Task: estimate the DFT (PBEsol) result for the tin germanide SnGe₃ (#115).
Answer: electronic density of states near the Fermi level (within about 0.4 eV) 0.068 states/eV per atom

Task: estimate the DFT (PBE) result for a (100) slab of intermetallic Rh₃Co₂Al₅ (#12) (18.0 Å thick layer).
Answer: surface energy per unit area 2.19 J/m²

Q: What does PBE+D3(BJ) give for the hafnium tin sulfide HfSnS₄ (#12)?
A: The unit-cell edge length a is 13.12 Å, the unit-cell edge length b is 3.624 Å, the c is 6.358 Å, the ρ_calc is 5.285 g/cm³, the mean nearest-neighbour distance is 2.549 Å and the β angle of the conventional unit cell is 117.8 deg.

Q: What does PBE+D3(BJ) give for a (0001) slab of tin oxide SnO₂ (#152) (10.4 Å thick layer) (remark: doubtful: it includes the strain energy of another functional's geometry)?
A: The surface energy per unit area is 0.85 J/m².

Task: estimate the DFT (PBEsol) result for a (100) slab of C54-TiSi₂ (6.0 Å thick layer).
Answer: vacuum work function 4.03 eV
Experimentally, TiSi2 (Fddd) has a work function of 4.53 eV (photoemission in ultrahigh vacuum).

Task: estimate the DFT (r2SCAN) result for the (11-20) surface of MgPbSeTe (R3m) (8.5 Å film).
Answer: mean nearest-neighbour distance 2.692 Å, slab thickness between the outermost nuclei 7.393 Å and shortest interatomic contact 2.542 Å

Task: estimate the DFT (PBE) result for a neutral Al-on-Cu antisite defect (AlCu) in 2H-CuAlO₂ (periodic cell with 32 atoms).
Answer: mean radial displacement of the defect's first coordination shell (positive outward) 0.020 Å and maximum displacement of a host atom from its unrelaxed position 0.023 Å

Task: estimate the DFT (PBEsol) result for Sc substituting for Ca (ScCa) in calcium indium oxide CaIn₂O₄ (#141) (on 1 of 4 sublattice sites).
Answer: unit-cell edge length a 6.540 Å, c 9.286 Å, mean dopant-site bond length (CN = 4) 2.035 Å and atomic volume change ΔΩ/Ω0 -0.543 %

Q: What does PET-OMat-S (machine-learned potential) give for a neutral Si vacancy (VSi) (site 2 of 2) in GeSi₅N₈ (#82) (28-atom cell, chemical potentials of the pure elements)?
A: The energy of formation is 9.72 eV.

Task: estimate the optB86b-vdW result for a neutral P vacancy (VP) in B₃N₂P (#156) (periodic cell with 24 atoms).
Answer: electronic density of states near the Fermi level (within about 0.4 eV) 0.137 states/eV per atom

Q: What does DFT (PBEsol) give for substitutional C (CCo) in Co (#225) (on 1 of 27 sublattice sites) (remark: doubtful)?
A: The substitution energy E_sub is 2.03 eV.

Q: What does rVV10 give for Ga₄TeSe₂S (#8)?
A: The calculated energy gap is 0.39 eV.

Q: What does DFT (PBE) give for a (110) slab of beta-MoNi₄ (8.1 Å thick layer)?
A: The electronic density of states near the Fermi level (within about 0.2 eV) is 1.328 states/eV per atom.

Q: What does MACE-MPA-0 (machine-learned potential) give for Mg2CdZnO4 (P4/mmm)?
A: The c44 is 77.57 GPa.

Task: estimate the DFT (PBEsol) result for a neutral O vacancy (VO) (site 8 of 8) in barium aluminum titanium oxide Ba₃Al₂TiO₈ (#8) (periodic cell with 28 atoms).
Answer: mean radial displacement of the defect's first coordination shell (positive outward) -0.077 Å and maximum displacement of a host atom from its unrelaxed position 0.107 Å

Q: What does PBEsol+D3 give for a (110) slab of zinc-blende BP (#216) (6.4 Å thick layer)?
A: The electron affinity is 5.24 eV.

Q: What does DFT (PBE) give for rutile-type OsO₂?
A: The electronic density of states near the Fermi level (within about 0.4 eV) is 0.544 states/eV per atom.

Task: estimate the revPBE+D3(BJ) result for the (0001) surface of ilmenite-type MgSnO3 (R-3) (18.8 Å film).
Answer: IP 6.29 eV

Task: estimate the HSE06@PBE result for a (010) slab of gold oxide Au₂O₃ (#43) (13.0 Å thick layer) (remark: doubtful: the step to a band edge, which was taken from another method's bands, may not hold here).
Answer: calculated energy gap 1.11 eV

Task: estimate the DFT (PBE) result for cubic BaTiO₃ (#221).
Answer: mean atomic volume 13.1 Å³/atom
In the lab, it shows a volume of 13.61 Å³/atom (diffraction).

Q: What does DFT (LDA) give for a (001) slab of rutile-type RuO₂ (7.7 Å thick layer) (remark: doubtful: it includes the strain energy of another functional's geometry)?
A: The surface energy per unit area is 2.30 J/m².

Q: What does vdW-DF2 give for a (110) slab of tetrataenite (NiFe) (3.6 Å thick layer) (remark: doubtful: it includes the strain energy of another functional's geometry)?
A: The surface energy per unit area is 2.09 J/m².

Task: estimate the revPBE+D3 result for the (110) surface of zinc-blende ZnS (F-43m) (5.8 Å film).
Answer: IP 5.96 eV
Experimentally, it has an ionisation energy of 7.5 eV ((110) face, photoemission).

Q: What does DFT (LDA) give for a neutral Ni vacancy (VNi) in cobalt nickel silicide CoNiSi₄ (#166) (24-atom cell, chemical potentials of the pure elements)?
A: The energy of formation is 2.91 eV.